[r2SCAN meta-GGA] CaMgS2 (P3m1), (20-21) surface: surface energy = 0.63 J/m2
[r2SCAN meta-GGA] (010) Mg2Rh3Al surface (No. 65): surface energy = 1.69 J/m2
[r2SCAN meta-GGA] Ti3FeAs2 (No. 115): bulk modulus = 146 GPa
[r2SCAN meta-GGA] Ga2GeO5 (No. 2): electronic permittivity by r2SCAN = 3.68
[r2SCAN meta-GGA] (201) La3RhIr surface (No. 12): surface energy = 0.81 J/m2
[r²SCAN+U] Ba2CoO4 (Pnma): volume = 16.8 Å³/atom; vs experiment: volume = 16.52 Å³/atom (diffraction)
[r2SCAN meta-GGA] Cu2HgO4 (No. 88): shear modulus = 43 GPa, Young's modulus = 118 GPa
[Boltzmann equation in PET-MAD, on a structure that the potential relaxed and DFT didn't] Ba2CdAs2 (No. 36), temperature: 300: share of the lattice thermal conductivity that is tunnelling between modes at 300 K by the Boltzmann equation in a learned potential = 9.89 %, share of the heat-carrying phonons' scattering that is by four-phonon collisions at 300 K by the Boltzmann equation in a learned potential = 6.8 %, free path beyond which half of the heat is carried at 300 K by the Boltzmann equation in a learned potential = 19.6 nm, lattice thermal conductivity along a at 300 K by the Boltzmann equation in a learned potential = 1.60 W/(m K), lattice thermal conductivity along b at 300 K by the Boltzmann equation in a learned potential = 0.80 W/(m K), lattice thermal conductivity along c at 300 K by the Boltzmann equation in a learned potential = 1.08 W/(m K)
[r2SCAN meta-GGA] Zr6Sb2N (No. 12): bulk modulus = 129 GPa
[r2SCAN meta-GGA] (10-10) Zr5CuIn3 surface (No. 189): work function = 4.43 eV
[r2SCAN meta-GGA] Ta2V3Os (No. 166): density = 12.92 g/cm³, energy above competing phases = -60 meV/atom, cohesive energy = 6.71 eV/atom, states at Fermi level = 0.62 per eV per atom
[r2SCAN meta-GGA] (101) Sn3GeO5 surface (No. 4): ionization energy = 5.18 eV
[r2SCAN meta-GGA] Y16Hf15AsO56 (R-3m) (remark: the magnetic order is undecided): largest atomic moment = 0.19 μB, magnetisation = 0.01 T
[G₀W₀@r²SCAN] KNa2BN2 (No. 139): calculated least direct gap by G0W0 with spin-orbit coupling = 4.63 eV, calculated excess of the least direct gap over the band gap by G0W0 with spin-orbit coupling = 0.39 eV
[r2SCAN meta-GGA] PtCu5Al2 (No. 55): bulk modulus = 165 GPa
[r²SCAN+rVV10] AgMgCl3 (No. 148): net moment = 0.00 μB/atom
[r²SCAN+rVV10] (110) double perovskite barium zinc tungstate surface: ionization energy = 5.83 eV
[HSE06 hybrid DFT] scheelite-type dysprosium orthoniobate: volume = 12.3 Å³/atom
[r²SCAN+rVV10] Rb3Mg2Cl7 (I4/mmm): net moment = 0.00 μB/atom
[r2SCAN meta-GGA] CrNb4S8 (P63/mmc): largest atomic moment = 2.69 μB, magnetisation = 0.00 T, size of the spin polarisation at Fermi level = 0.00 %, lead of parallel spins over the best other order = -11 meV per magnetic atom; vs experiment: ordered moment = 1.5 μB (for Cr, 4.2 K)
[r2SCAN meta-GGA] MgIr2 (P63/mmc), (10-11) surface: surface energy = 1.93 J/m2
[r²SCAN+U] Sc2TiO5 (No. 36): energy of formation = -3.71 eV/atom
[r2SCAN meta-GGA] La3Nb8O24 (C2/m), neutral O vacancy, O-rich: defect formation energy = 4.57 eV
[r2SCAN meta-GGA] Sc2Se5O13 (No. 2): calculated band gap = 3.62 eV